Simulation summary

Calculations on In2AlAs3 (P3m1) with DFT (r2SCAN) yield a lowest q = 0 optical phonon frequency ν_opt (minus sign if imaginary) of 41.88 cm-1.

When LaPO4 (P21/c) is measured, the optical gap is 8.0 eV (host exciton creation energy near 10 K). With HSE06@PBE, we obtain for lanthanum orthophosphate (I41/amd) a calculated minimum direct band gap of 7.868 eV.

Experiment gives LiTaO3 (R3c) a volume of 10.57 Å³/atom (293 K, diffraction). Calculations on ferroelectric LiTaO3 (R3c) with PET-OMat-S (machine-learned potential) yield a volume of 10.8 A^3/atom.

Calculations on ScGe2SbTe5 (P3m1) with rVV10 yield a volume of 30.5 A^3/atom.

With DFT (r2SCAN), we obtain for Ru3Pt (Pm-3m) a D(E) averaged from about 0.2 eV below to about 0.2 eV above EF of 0.972 states/eV per atom, an average Fermi velocity of 5.976 10⁵ m/s, a modulus of rigidity (Hill average) of 202.4 GPa, a Young's modulus (Voigt–Reuss–Hill average) of 502.2 GPa, an elastic stiffness c11 of 528.3 GPa and an elastic stiffness c12 of 220.6 GPa.

With DFT (PBE), we obtain for W2GeSi3 (Amm2) (ε = +2% along [100], all other strain components zero) an energy relative to the unstrained structure of 7.290 meV atom⁻¹ and a longitudinal stress in uniaxial tension (+) or compression (−) of 8.170 GPa.

When In2O3 (cubic, Ia-3) is measured, the band gap is 2.6 eV (indirect, forbidden). With hybrid DFT (HSE06), we obtain for indium sesquioxide (C2/m) a calculated band-gap energy of 2.52 eV.

When TiO2 (P42/mnm) is measured, the electronic permittivity is 6.34 (average over crystal directions). When TiO2 (phase not stated) is measured, the refractive index is 2.5 (powder). When TiO2 (rutile, P42/mnm) is measured, the size of the birefringence is 0.279 (single crystal, at 650 nm). With DFT (PBE), we obtain for titania (P3121) a lowest q = 0 optical phonon frequency ν_opt (minus sign if imaginary) of 25.27 cm-1, a mean clamped-ion dielectric constant of 3.657, a static refractive index n(0) averaged over directions of 1.912 and a Δn (ne − no) of 0.036.

With DFT (PBE), we obtain for trigonal Se (P3221) a lowest q = 0 optical phonon frequency ν_opt (minus sign if imaginary) of 86.86 cm-1.

With optB88-vdW, we obtain for Sn3Si3CGe5 (P3m1) a formation energy from the elements of 0.28 eV per atom.

With DFT (PBE), we obtain for TaNbCN (P4/mmm) a lowest q = 0 optical phonon frequency ν_opt (minus sign if imaginary) of 119.8 cm-1.

With WC, we obtain for TlInI2 (P4/mmm) (remark: doubtful) a hole effective mass mh* harmonically averaged over directions of 0.247 m_e.

Calculations on SnSiGe2 (P3m1) (-1.6% isotropic strain within the (0001) plane) with PET-OMat-S (machine-learned potential) yield a volume of 25.2 A^3/atom.

Calculations on Sr2PbGeO6 (P4/mmm) with DFT (PBEsol) yield a volume of 13.2 A^3/atom.

Calculations on barium iodide (Fm-3m) with DFT (PBE) yield a bulk modulus K of 19 GPa.

With DFT (PBEsol), we obtain for YSc2InN4 (I4/mmm) (-2.4% axial strain in the [110] direction) (remark: doubtful) a hole effective mass mh* harmonically averaged over directions of 0.417 m_e.

Calculations on Pb3CdSeTe3 (Pmmm) (-1.2% axial strain in the [010] direction) with DFT (PBE) yield a volume of 32.4 A^3/atom.

Calculations on HZO (Pmmn) (+3% axial strain in the [010] direction) with DFT (PBEsol) yield a volume of 11.1 A^3/atom.

With mBJ, we obtain for K2NiF4-type strontium orthostannate (I4/mmm) a hole effective mass mh* harmonically averaged over directions of 1.642 m_e.

Calculations on W3Mo5 (Cmm2) (+3.6% axial strain in the [100] direction) with TPSS yield a D(E) averaged from about 0.2 eV below to about 0.2 eV above EF of 0.619 states/eV per atom.

Calculations on CsSnClI2 (Pmmm) (-0.5% isotropic strain within the (001) plane) with DFT (PBEsol) yield a volume of 40.4 A^3/atom.

Calculations on Mo2Se3Te (Imm2) (+0.75% isotropic strain within the (010) plane) with PBE+D3(BJ) yield a maximum first-shell Se–neighbour separation r_max of 2.546 angstrom and a relative change in the (010) interplanar spacing of -0.334 %.

Calculations on lanthanum lutetium oxide (P3m1) (-0.8% axial strain in the [0001] direction) with DFT (PBE) yield a volume of 14.6 A^3/atom.

With DFT (PBE), we obtain for 4H-germanium (+2.4% biaxial strain in (0001), no Poisson relaxation) a lowest q = 0 optical phonon frequency ν_opt (minus sign if imaginary) of 45.50 cm-1.